Calculated properties

Ga2Nb4BC (P-31m) was studied in SevenNet-l3i5 (machine-learned potential), where its volume equals 15.1 Å³ per atom. Within DFT-r2SCAN, Co2Ca2GeN (Immm) is found to have a volume of 17.0 Å³ per atom. Ru3Pd3Al5Ga (Cmm2) was studied in PET-OMAD-S (machine-learned potential), where its volume equals 13.5 Å³ per atom. Within PET-MAD-S 1.6 (machine-learned potential), Mo3W6Nb2 (C2/m) is found to have a volume of 16.2 Å³ per atom. Mg4Cd2Y3Ag3 (Imm2) was studied in DFT-r2SCAN, where its volume equals 21.7 Å³ per atom. RuBa2LiO6 (Fm-3m) was studied in DFT-r2SCAN, where its volume equals 13.1 Å³ per atom. HfTe (P4/nmm) was studied in DFT (LDA), where its volume equals 22.9 Å³ per atom. Within DFT-PBEsol, La5Ca (P4/mmm) is found to have a volume of 34.9 Å³ per atom. Within DFT-PBEsol, Ni4CoSi10 (I4/m) is found to have a volume of 12.8 Å³ per atom. RuLa2Si (R3m) was studied in DFT-PBEsol, where its volume equals 28.4 Å³ per atom. Within MACE-MPA-0 (machine-learned potential), GaCr2 (I4/mmm) is found to have a volume of 13.1 Å³ per atom. Be2Pb2PAs3 (C2) was studied in DFT-r2SCAN, where its volume equals 22.7 Å³ per atom. Ba3PtPd4Au4 (P2) was studied in DFT-HSE06, where its volume equals 21.7 Å³ per atom. Within DFT-PBEsol, Zn2Be2TeS3 (Cm) is found to have a volume of 18.5 Å³ per atom. Al2In2Se3S (Cm) was studied in SevenNet-0 (machine-learned potential), where its volume equals 30.7 Å³ per atom. When BeF2 (P6222) is measured, the volume is 12.43 Å³/atom (diffraction). low-cristobalite BeF2 was studied in DFT-HSE06, where its volume equals 13.1 Å³ per atom.